Q: What does DD-RSH-CAM give for the barium copper sulfide BaCu₂S₂ (P3̄m1)?
A: The theoretical band gap is 2.54 eV.
As measured, BaCu2S2 (phase not stated) has a band gap of 2.3 eV.

Task: estimate the r²SCAN+rVV10 result for VSi (Pnma).
Answer: theoretical band gap 0.00 eV

Q: What does DFT-HSE06 give for ordered Ga₀.₇₅Al₀.₂₅P₀.₅Sb₀.₅ (Pmm2)?
A: The theoretical band gap is 0.94 eV.

Task: estimate the DFT-HSE06 result for ordered Mg₀.₅Cd₀.₂₅Hg₀.₂₅S₀.₅Se₀.₅ (Pmm2).
Answer: theoretical band gap 2.03 eV

Task: estimate the SOGGA result for CaRhNiSn2 (I-4m2).
Answer: theoretical band gap 0.00 eV

Q: What does HSE12 give for the manganese iron gold carbide MnFeAuC (P2/m)?
A: The theoretical band gap is 0.00 eV.

Task: estimate the DFT-HSE06 result for Li3H3I2ClBr3 (Cm).
Answer: theoretical band gap 5.00 eV

Q: What does DFT-HSE06 give for TiMoGe2Si2 (Amm2) (-1% uniaxial strain along [001])?
A: The theoretical band gap is 0.00 eV.

Q: What does GW (G₀W₀@r²SCAN) give for NaHS (I4/m) (+2.4% biaxial strain in the (001) plane, other dimensions held)?
A: The theoretical band gap is 5.02 eV.

Q: What does DFT-r2SCAN give for intermetallic CaYCu₂Ga₄ (Amm2)?
A: The theoretical band gap is 0.00 eV.

Q: What does rVV10 give for B3PN2 (Cmcm) (remark: doubtful: the cells may differ in a second way, such as a distortion that only some of them made, so their differences needn't come from the stated change)?
A: The theoretical band gap is 0.84 eV.

Q: What does WC give for tetragonal GeS₂ (I4̄2d)?
A: The theoretical band gap is 2.36 eV.
In experiments on GeS2 (amorphous), the optical gap is 3.07 eV.

Task: estimate the DFT-HSE06 result for chalcopyrite MgSiAs₂.
Answer: theoretical band gap 1.84 eV
In experiments on it, the optical gap is 1.83 eV (at an unstated temperature).

Task: estimate the DFT-HSE06 result for LiLaNI (R3m).
Answer: theoretical band gap 3.16 eV

Q: What does DFT-HSE06 give for NaCl2F (P4/mmm)?
A: The theoretical band gap is 3.02 eV.

Task: estimate the DFT-HSE06 result for GaAlAs2 (P3m1) (+1.5% biaxial strain in the (0001) plane, other dimensions held).
Answer: theoretical band gap 1.38 eV

Q: What does PBEsol+SOC give for the cesium actinium fluoride CsAcF₄ (P4/mmm) (+1% uniaxial strain parallel to [001])?
A: The theoretical band gap is 6.12 eV.

Q: What does DFT-HSE06 give for the strontium scandium oxide Sr₂Sc₂O₅ (C2/m) (under 2.5 GPa)?
A: The theoretical band gap is 4.92 eV.

Q: What does DFT (LDA) give for the manganese cobalt antimonide MnCo₅Sb (P4/mmm)?
A: The theoretical band gap is 0.00 eV.

Q: What does HISS give for NiTi (P21/m)?
A: The theoretical band gap is 0.00 eV.
Experiment gives it a band gap of 0 eV (martensite, metallic, no gap).

Q: What does DFT-r2SCAN give for the yttrium aluminum antimonide Y₅AlSb₆ (R3) (with the lattice vectors of In₅AlSb₆)?
A: The theoretical band gap is 1.28 eV.

Q: What does DFT (LDA) give for Mg₆GeO₈ (Fm3̄m)?
A: The theoretical band gap is 4.31 eV.

Task: estimate the AM05 result for the magnesium cadmium hafnium oxide Mg₃Cd₃HfO₈ (C2/m).
Answer: theoretical band gap 1.00 eV

Task: estimate the vdW-DF3-opt2 result for OsOCl₂ (Immm).
Answer: theoretical band gap 0.00 eV

Task: estimate the DFT-PBEsol result for BeZn₃S₂Se₂ (Cmm2) (+0.5% biaxial strain parallel to (001)).
Answer: theoretical band gap 2.10 eV

Task: estimate the DFT (LDA) result for intermetallic Y₄Au₃Li (P4/mmm) ((001) biaxial strain, ε_∥ = +2.4%, ε_⊥ = 0).
Answer: theoretical band gap 0.00 eV

Task: estimate the DFT-r2SCAN result for ordered Hf₀.₇₅Zr₀.₂₅Ta₀.₅Nb₀.₅Ge (C2).
Answer: theoretical band gap 0.00 eV

Task: estimate the DFT-HSE06 result for SnTiSiGeO₇ (P1).
Answer: theoretical band gap 2.74 eV

Q: What does DFT-HSE06 give for the cadmium niobium oxide CdNb₂O₆ (C2/m)?
A: The theoretical band gap is 5.02 eV.

Q: What does DD-RSH-CAM give for HgGa2S2Se2 (C2) (at 1 GPa)?
A: The theoretical band gap is 2.56 eV.

Task: estimate the DFT-HSE06 result for intermetallic Zn₂CuAl₃ (P3̄m1).
Answer: theoretical band gap 0.00 eV

Q: What does GW (G₀W₀@HSE06) give for the cesium lithium fluoride CsLi₂F₃ (I4/mmm)?
A: The theoretical band gap is 11.58 eV.